DFT results

Fe₂NBr₂ in #139; r2SCAN+rVV10; calculated energy band gap 0.0 eV
Cr₂VMoO₈ in #8; r2SCAN+U; cell volume per atom 10 A^3/atom
CaCuF₄ in #140; r2SCAN meta-GGA; max. atomic moment 0.77 μ_B; spontaneous magnetization 0.00 T; energetic preference for ferromagnetism over the lowest-lying alternative ordering -2 meV per magnetic atom
SrGeO3 in Pm-3m; HSE06 hybrid DFT; calculated minimum direct energy gap 2.73 eV [experiment: smallest direct gap = 3.5 eV (cubic perovskite)]
FeMo₂O₆ in #113; r2SCAN+U; cell volume per atom 11 A^3/atom
Ti4Nb3Sn in Im-3m; DFT (PBE); net magnetic moment μ 0.0 μB per atom
Ca₃Ge₄B₁₂ in #10; DFT (PBE); ρ 3.49 g/cm³; atomization energy per atom 5.35 eV per atom; density of states at the Fermi level 0.15 per eV per atom
CaEuO₂ in #166; DFT (PBE); cell volume per atom 15 A^3/atom
Pb₄SnTe₅ in #139; r2SCAN+rVV10; enthalpy of formation -0.4 eV per atom
LiBeBO₃ in #2; AFQMC on cohesion (against r2SCAN); cohesive energy correction ΔE_coh from AFQMC -0.05 eV per atom
Cu₂ZnGeTe₄ in #82; r2SCAN+rVV10; cell volume per atom 27 A^3/atom
Sr₂Mn₃PN₃ in #44; r2SCAN meta-GGA; max. atomic moment 3.33 μ_B; spontaneous magnetization 0.00 T; abs((N_↑ − N_↓)/(N_↑ + N_↓)) at EF 0.0 %; energetic preference for ferromagnetism over the lowest-lying alternative ordering -419 meV per magnetic atom